DFT results

r2SCAN predicts that LaOsH6 (space group R-3m) has a theoretical band gap of 0.0 eV. r2SCAN+rVV10 gives Cd(NO3)Br (space group Pna21) a theoretical band gap of 3.7 eV. DD-r2SCANH with spin-orbit coupling predicts that RbAlSiTe4 (space group Ama2) has a theoretical band gap of 2.3 eV. HSE06 predicts that Ba2WO5 (space group P4mm) has a theoretical band gap of 4.6 eV. Experimentally, Ba2WO5 (Pnma) has a band gap of 3.9 eV (powder, UV-vis diffuse reflectance). HSE06 gives BaNdO(BO₃) (space group Pm, no. 6) (remark: 4f levels left out) a theoretical band gap of 4.8 eV. r2SCAN predicts that RbAlTiO₄ (space group C2, no. 5) has a theoretical band gap of 5.0 eV. r2SCAN+rVV10 gives TaSiTe (space group P4/nmm) a theoretical band gap of 0.0 eV. optB86b-vdW gives YAlTe₃ (space group R3m, no. 160) a theoretical band gap of 0.5 eV.